First-principles data

Task: estimate the r2SCAN+D3(BJ) result for ordered In0.25Ga0.75Te0.375Se0.625 in P3m1, no. 156 (P = 2 GPa).
Answer: volume 26.3 Å3/atom

Q: What does WC give for a sheet of Ga4TeSe2S?
A: The calculated Eg is 1.44 eV.

Task: estimate the AM05 result for ordered Sc0.5Ga0.5BN2 in Amm2, no. 38.
Answer: volume 8.9 Å3/atom

Q: What does DFT-PBEsol give for ilmenite-type MgO3Ti (P = 5 GPa)?
A: The lowest Γ-point phonon frequency excluding acoustic modes (imaginary reported as negative) is 230.7 cm^-1.

Q: What does SevenNet-0+D3(BJ) (machine-learned potential) give for MoSSe in P-6m2 (+0.75% biaxial strain in the (0001) plane) (remark: without LO-TO splitting)?
A: The highest-frequency Γ mode without LO–TO splitting is 439 cm^-1.
In experiments on MoSSe (P3m1), the highest zone-centre phonon is 442 cm⁻¹ (film, 1 layer, 10 K, Raman).

Task: estimate the SevenNet-l3i5 (machine-learned potential) result for O3ZnZr in R3c, no. 161 (remark: without LO-TO splitting).
Answer: highest-frequency Γ mode without LO–TO splitting 707 cm^-1

Task: estimate the PBE+D3(BJ) result for ordered Hf0.5Zr0.5I4 in P2, no. 3.
Answer: average I-site bond length (first coordination sphere) 2.865 Å

Task: estimate the DFT-PBEsol result for AuCu5Sn6 in P-3m1, no. 164.
Answer: volume 19.0 Å3/atom